DFT results

Formula & Space group & System & experiment & Theory & Remark & Result \\
\hline
tetragonal TaMoCo$_{6}$ & P4/mmm & - & - & DFT (PBE) & - & volume per atom 12 A^3/atom \\
orthorhombic W$_{2}$MoSi$_{6}$ & C222 & uniaxial strain ε = +1.5% along [100] & - & DFT (PBEsol) & - & cell length a 4.648 Å; b 7.930 Å; lattice parameter c 6.570 Å; D$_{calc}$ 8.670 g/cm³; mean distance to the closest neighbouring atom 2.557 Å; minimum first-shell distance around Mo 2.565 Å \\
tetragonal CoNi$_{3}$ & P4/mmm & - & - & rSCAN & doubtful: it includes the strain energy of another functional's geometry & formation energy per atom 0.1 eV per atom \\
monoclinic CuAlBi$_{2}$P$_{2}$ & C2 & - & - & rVV10 & - & calculated electronic band gap 0.0 eV \\
tetragonal Sc$_{2}$MnRh$_{5}$B$_{2}$ & P4/mbm & - & - & DFT (PBE) & - & largest on-site spin moment 3.650 Bohr magnetons \\
cubic PdNi$_{3}$ & Fm$\bar{3}$m & - & Ni0.75Pd0.25 (alloy, Fm-3m): saturation moment per atom 0.59 μB & SCAN & - & net spin moment 0.6 μB per atom \\
monoclinic TiVWGe$_{6}$ & P2 & uniaxial strain ε = +1.2% along [010] & - & DFT (PBE) & - & longest Ti–X distance (X = first-shell neighbor) 2.852 Å; mean ε$_{trans}$ -0.223 % \\
monoclinic Cs$_{2}$O$_{6}$IBr & Cm & - & - & MACE-MPA-0 (machine-learned potential) & - & formation energy per atom -1.0 eV per atom \\
HfZr & P-6m2 & - & - & DFT (r2SCAN) & - & electronic density of states near the Fermi level (within about 0.2 eV) 0.751 states/eV per atom; average electron speed at the Fermi level 3.737 10⁵ m/s \\
BiSb3Se6 & R3m & - & - & PET-OMAD-S+D3(BJ) (machine-learned potential) & - & volume per atom 25 A^3/atom \\
monoclinic Ge$_{3}$Si & C2/m & (100) plane strained biaxially by +1.6% & - & DFT (r2SCAN) & - & wavenumber of the lowest-lying optical phonon at the Brillouin zone centre (negative if imaginary) 94.77 1/cm \\
orthorhombic FeCoNi$_{2}$ & Pmmm & (001) plane strained biaxially by -1% & - & DFT (PBEsol) & - & net spin moment 1.4 μB per atom \\
cubic LiMg$_{2}$Zn & Fm$\bar{3}$m & - & - & WC & - & volume per atom 18 A^3/atom \\
alpha-ThSi2-type lanthanum disilicide & - & - & band gap 0 eV (a metal, no gap) & DFT (PBEsol) & - & calculated electronic band gap 0.0 eV \\
RbK2Mn2F7 & I4/mmm & +1.5% biaxial strain in the (001) plane, other dimensions held & - & vdW-DF & not the ground state & largest on-site spin moment 4.636 Bohr magnetons \\
PbNi2O3 & Cmmm & - & - & DFT (PBEsol) & - & electronic density of states near the Fermi level (within about 0.2 eV) 0.651 states/eV per atom; spin polarization near E$_{F}$ -29.82 %; largest on-site spin moment 0.224 Bohr magnetons \\